We ran PBE+D3(BJ) on AgAlSSe (Cc) and found that its V/N is 22.4 Å³ per atom.
We ran PBE+D3 on a GeSiCSn(11-20) slab (P3m1) (5.6 Å film) and found that its vacuum work function is 4.81 eV.
We ran PBE+D3(BJ) on an atomically thin sheet of Sb2Te3 (R-3m) (3 layers) and found that its EA is 4.29 eV.
As measured, ZnIn2Se4 (I-4) has a = 5.69, c = 11.4 Å (defect chalcopyrite, 298 K). We ran DFT-PBEsol on ZnIn2Se4 (I-4) and found that its a-axis length is 5.668 Å and its lattice parameter c is 11.48 Å.
We ran DFT-PBE on an Ag2CuAl(100) slab (I-4m2) (5.7 Å film) and found that its calculated energy gap is 0.00 eV.
We ran DFT-PBEsol on a SrAgNiAs2(100) slab (I-4m2) (4.3 Å film) and found that its surface energy σ is 0.74 J m⁻².
When Cd2YBiO4Br2 (Pm) is calculated with DFT-PBEsol (remark: doubtful: the cell and its end members may not have kept one structure), the formation energy referenced to the P21/m phases of CdBiO2Br and CdYO2Br is 8.230 meV/atom.
Experimentally, the (10-10) surface of GaN (P63mc) has an electron affinity of 4.06 eV ((10-10) face, scanning tunnelling spectroscopy in vacuum). We ran PBE0@PBE on a GaN(10-10) slab (8.3 Å film) and found that its EA is 3.34 eV.
When AlBO3 (R-3c) is measured, a = 4.464, c = 13.745 Å (X-ray diffraction at ambient conditions). When calcite-type AlBO3 (R-3c) is calculated with DFT-PBEsol, the crystal density is 3.564 g/cc, the average distance from each atom to its closest neighbor is 1.492 Å, the a-axis length is 4.485 Å, the lattice parameter c is 13.77 Å and the mean Al–neighbor distance (6 nearest neighbors) is 1.932 Å.
We ran DFT-PBE on the Sb_Pb defect (next to 5 S and 1 Te) in Pb7S5Te2 (P-1) (1 in 14) (remark: doubtful: it includes the strain energy of another functional's geometry) and found that its substitutional energy is 1.32 eV.
When a neutral O vacancy (next to 3 Cu and 1 Zn) in CuZnO2 (P3m1) (36-atom cell) is calculated with DFT-PBEsol, the density of states within about 0.4 eV of the Fermi energy is 0.541 states/eV per atom.
We ran DFT-PBE on the (11-20) surface of InGaMgO4 (R3m) (8.4 Å film) and found that its EA is 4.22 eV.